Computed values

K2InGaSe4 (I-42m) | MACE-MPA-0 (machine-learned potential) | lowest q = 0 optical phonon frequency ν_opt (minus sign if imaginary): 35.71 1/cm
NbMoS4, freestanding sheet | WC | calculated bandgap energy: 0.00 eV
Nb3WO8 (Immm) | PET-OMat-S (machine-learned potential) | bulk modulus: 220 GPa
Sn3Si7 (R3m), -2.4% biaxial strain in the (0001) plane, other dimensions held | r2SCAN (remark: without LO-TO splitting) | ω_max(Γ): 501 1/cm
Ba2SrTi3O9 (Cmm2), -2.4% biaxial strain in the (010) plane | PBEsol | volume per atom: 12.0 Å³ per atom
TaZnB4 (Pmmm) | r2SCAN+SOC (remark: doubtful: it includes the strain energy of another functional's geometry) | enthalpy of formation: -0.16 eV atom⁻¹
Tb2Fe2Zn3Sb (Cmcm) | PBE | cell parameter a: 4.328 Å | unit-cell parameter b: 16.04 Å | c-axis lattice parameter: 8.787 Å
cubic diamond (carbon), +2% biaxial strain in the (001) plane | GFN1-xTB (tight binding) | volume per atom: 5.7 Å³ per atom; vs measured: unstrained C (Fd-3m): volume 5.67 Å³/atom (313 K, diffraction)
Zr2TiVSi4 (Pmmm) | WC | average DOS within approximately ±0.2 eV of the Fermi level: 0.551 states/eV per atom
GaB2N2P (Cm), at 15 GPa | rev-vdW-DF2 | average electron effective mass: 0.74 m_0
rhombohedral bismuth selenide | PBE+D3 (remark: doubtful: the gap is so narrow that the bands may be crossed or inverted) | calculated lowest direct bandgap: 0.137 eV; vs measured: band gap 0.27 eV (tetradymite, 298 K)
NaLaZr2O6 (I-42m) | LDA | volume per atom: 13.1 Å³ per atom
HYO2 (Pmn21) | MACE-MPA-0 (machine-learned potential) | volume per atom: 11.8 Å³ per atom
Ag2H2PCl (Amm2), at 3 GPa | LDA | volume per atom: 12.9 Å³ per atom
MoSTe (R3m) | optB88-vdW | volume per atom: 22.0 Å³ per atom
LiNbO3-type zinc metagermanate (R3c) | HSE06@PBE | calculated bandgap energy: 3.59 eV
Hf2SSe3 (P3m1), +2.4% uniaxial strain along [11-20], other dimensions held | HSE06 | calculated bandgap energy: 1.18 eV; vs measured: unstrained Hf2SSe3 (alloy, P-3m1): band gap 1.35 eV (300 K, optical absorption edge)
WTeMoO9 (P3m1) | PBEsol | cell parameter a: 5.363 Å | c-axis lattice parameter: 6.564 Å | mass per unit volume: 5.600 g/cm^3 | mean NN distance: 1.892 Å | shortest W nearest-neighbour distance: 1.896 Å | longest W bond length in the first coordination shell: 1.901 Å
FeNbS4 (P-6m2), no spin | PBE (remark: doubtful: it includes the strain energy of another functional's geometry) | energy difference E − E(FM start): 159.0 meV per Fe atom
Nb3MoCo12 (P4/mmm), -1% biaxial strain in the (001) plane | PBE | cell parameter a: 7.166 Å | c-axis lattice parameter: 3.648 Å | mass per unit volume: 9.591 g/cm^3 | mean NN distance: 2.514 Å | shortest Mo nearest-neighbour distance: 2.501 Å | longest Mo bond length in the first coordination shell: 2.531 Å
InTe (indium monotelluride) (P-6m2), +1.5% biaxial strain in the (0001) plane, other dimensions held | PBE+D4 (remark: without LO-TO splitting) | ω_max(Γ): 196 1/cm
galena (PbS) (Fm-3m), +1.2% uniaxial strain along [001] | PET-OMat-S (machine-learned potential) (remark: without LO-TO splitting) | ω_max(Γ): 42 1/cm; vs measured: unstrained PbS (Fm-3m): highest zone-centre phonon 65 cm⁻¹ (at 300 K)
W2MoS6, freestanding sheet | GLLB-SC | average electron effective mass: 0.38 m_0
InGa2N3 (R3), +1.2% biaxial strain in the (0001) plane | SevenNet-0 (machine-learned potential) | volume per atom: 13.3 Å³ per atom